First-principles data

With PBE, we obtain for Ni3Cu3Sn2 in R-3m a density of 9.119 g/cm³, an average nearest-neighbor distance ⟨d_NN⟩ of 2.590 Å, a lattice parameter along the a axis of 4.250 Å, a lattice constant c of 21.10 Å and an average Ni-site bond length (first coordination sphere) of 2.745 Å. Calculations on TaNb2P3 in I4/mmm with PBE yield a density of 7.809 g/cm³, an average nearest-neighbor distance ⟨d_NN⟩ of 2.503 Å, a lattice parameter along the a axis of 3.582 Å, a lattice constant c of 15.24 Å and an average nearest-neighbor distance at the 6-coordinate P site of 2.536 Å. With r2SCAN, we obtain for Sn₄C₃Ge in Amm2, #38 a density of 6.370 g/cm³, an average nearest-neighbor distance ⟨d_NN⟩ of 2.261 Å, a lattice parameter along the a axis of 3.739 Å, a b of 7.587 Å, a lattice constant c of 10.72 Å and an average Sn-site bond length (first coordination sphere) of 2.262 Å. With PBE, we obtain for rock-salt HfN in Fm-3m a density of 13.64 g/cm³, an average nearest-neighbor distance ⟨d_NN⟩ of 2.271 Å, a lattice parameter along the a axis of 4.542 Å and an average nearest-neighbor distance at the 6-coordinate Hf site of 2.271 Å. In experiments on it, the density is 14 g/cm³ and a = 4.5 Å (NaCl type). Calculations on ScTaO₄ in Pbcn, #60 with PBE yield a density of 6.797 g/cm³, an average nearest-neighbor distance ⟨d_NN⟩ of 1.985 Å, a lattice parameter along the a axis of 4.565 Å, a b of 12.26 Å, a lattice constant c of 5.062 Å and an average nearest-neighbor distance at the 6-coordinate Sc site of 2.112 Å. With PBEsol, we obtain for LaCuOSe in P4/nmm a density of 7.084 g/cm³, an average nearest-neighbor distance ⟨d_NN⟩ of 2.420 Å, a lattice parameter along the a axis of 4.017 Å, a lattice constant c of 8.642 Å and an average nearest-neighbor distance at the 4-coordinate Se site of 2.484 Å. As measured, it has a = 4.067, c = 8.801 Å. Calculations on gamma-Si3N4 in Fd-3m (at 20 GPa) with PBE yield a density of 4.192 g/cm³, an average nearest-neighbor distance ⟨d_NN⟩ of 1.778 Å and a minimum Si–neighbor distance d_min of 1.747 Å. Experimentally, Si3N4 (cubic spinel, Fd-3m) at ambient pressure has a density of 4 g/cm³ (X-ray density, X-ray diffraction). With r2SCAN, we obtain for ScGe₂BiO₆ in Amm2, #38 a density of 5.707 g/cm³, an average nearest-neighbor distance ⟨d_NN⟩ of 1.984 Å, a lattice parameter along the a axis of 8.235 Å, a b of 5.980 Å, a lattice constant c of 5.852 Å and an average nearest-neighbor distance at the 3-coordinate Ge site of 1.999 Å.